Q: What does a Pourbaix diagram (r2SCAN+rVV10, with tabulated energies of ions and oxides) give for CsYTe2 in P63/mmc?
A: The maximum fraction of atoms other than O and H dissolved or released as gas at pH 1 between −0.7 and 0.7 V is 100 %, the PBR based on oxygen-containing solid products at the largest decomposition driving force (pH 1, −0.7 to 0.7 V) is 0.0 and the max. ΔG_pbx (pH 1, −0.7 to 0.7 V) is 2.12 eV atom⁻¹.

Q: What does a Pourbaix diagram (r2SCAN, with tabulated energies of ions and oxides) give for NdBi2AuO4 in P4/mmm?
A: The maximum fraction of atoms other than O and H dissolved or released as gas at pH 1 between −0.7 and 0.7 V is 75 %, the PBR based on oxygen-containing solid products at the largest decomposition driving force (pH 1, −0.7 to 0.7 V) is 0.0 and the max. ΔG_pbx (pH 1, −0.7 to 0.7 V) is 0.93 eV atom⁻¹.

Q: What does a Pourbaix diagram (r2SCAN, with tabulated energies of ions and oxides) give for K2Pd3Te4 in Fmmm, #69?
A: The maximum fraction of atoms other than O and H dissolved or released as gas at pH 1 between −0.7 and 0.7 V is 60 %, the PBR based on oxygen-containing solid products at the largest decomposition driving force (pH 1, −0.7 to 0.7 V) is 0.0 and the max. ΔG_pbx (pH 1, −0.7 to 0.7 V) is 0.62 eV atom⁻¹.

Q: What does a Pourbaix diagram (r2SCAN+D4, with tabulated energies of ions and oxides) give for TaSbO3 in C2/m, #12?
A: The maximum fraction of atoms other than O and H dissolved or released as gas at pH 1 between −0.7 and 0.7 V is 50 %, the PBR based on oxygen-containing solid products at the largest decomposition driving force (pH 1, −0.7 to 0.7 V) is 0.0 and the max. ΔG_pbx (pH 1, −0.7 to 0.7 V) is 0.56 eV atom⁻¹.